Crystal & Symmetry & System & measured & Method & Volume [Å³/atom] \\
\hline
monoclinic SbNO & Cc & +1% biaxial strain in the (001) plane & - & r2SCAN meta-GGA & 20.4 \\
trigonal scandium aluminum tungsten oxide (ScAlWO₆) & P-31c & - & - & r2SCAN+D3(BJ)-ATM & 10.4 \\
monoclinic K₂H₂TeS & Cm & - & - & HISS & 25.6 \\
triclinic CoSnCl₅F & P1 & at 2 GPa & - & DFT (PBEsol) & 19.7 \\
CdZn4SSe4 & R3m & - & - & HSE06 hybrid DFT & 23.6 \\
Mg6Al2N & Fm-3m & - & - & DFT-LDA & 17.7 \\
monoclinic AgCuGa₂Te₃S & Cm & - & - & HSE06 hybrid DFT & 26.7 \\
Ga4BSb5 & I-4m2 & - & - & PET-OMat-S+D3(BJ) (machine-learned potential) & 26.4 \\
CuAu4Sn & C2/m & - & - & DFT (PBEsol) & 17.2 \\
orthorhombic BaLaCuS₂Se & Cmcm & - & - & r2SCAN meta-GGA & 26.8 \\
orthorhombic HgSO₄ & Pmn2₁ & - & volume = 12.59 Å³/atom (diffraction) & DFT (PBEsol) & 12.8 \\
orthorhombic InGa₃As₂Sb₂ & Amm2 & at 8 GPa & - & PBEsol+D3 & 24.3 \\
rhombohedral Bi₂Te₃ & - & -3.6% uniaxial strain along [1-100] & unstrained Bi2Te3 (R-3m): volume = 33.95 Å³/atom (diffraction) & DFT-LDA & 32.5 \\
tetragonal intermetallic SrNi₂In₂ & I4/mmm & - & - & r2SCAN+rVV10 & 20.5 \\
hexagonal lanthanum platinum palladium phosphide (La₂PtPdP₂) & P-6m2 & - & - & DFT-LDA & 20.1 \\
cubic barium zirconium titanium sulfide (Ba₂ZrTiS₆) & Fm-3m & - & - & DFT (PBEsol) & 23.0 \\